formula	space group	system	method	calculated band gap [eV]	experiment
Ag2ScF5	Immm	at 3 GPa	GGA-PBEsol	1.37	-
NiGa2S4	#12	-	DFT-LDA	0.00	NiGa2S4 (P-3m1): band gap 1.6 eV (0 K, indirect absorption edge against temperature)
Rb2TeBr3Cl3	#8	-	r2SCAN+rVV10	2.20	-
half-Heusler YNiSb	-	-1.2% biaxial strain in the (001) plane	GGA-PBEsol	0.26	-
MgCdZnS3	#156	-	rVV10	1.55	-
Bi2P2Te4I3Br	#8	-	HSE06+D3(BJ)	0.97	-
Al3NAs2	I-4m2	+1.5% biaxial strain in the (001) plane	GW (G₀W₀@r2SCAN)	1.40	-
Sc2SnP	#166	-	HISS	0.00	-
TaGaSeCl4	C2	-3% uniaxial strain along [100]	r2SCAN+rVV10	1.89	-
Mo2N	#59	-	LAK	0.00	Mo2N (phase not stated): band gap 0 eV (a metal, no gap)
SnGeSi4	#156	-	HSE06 hybrid DFT	0.66	-
Sr2TiNbO6	#87	+3% uniaxial strain along [110], other dimensions held	HSE06 hybrid DFT	0.00	-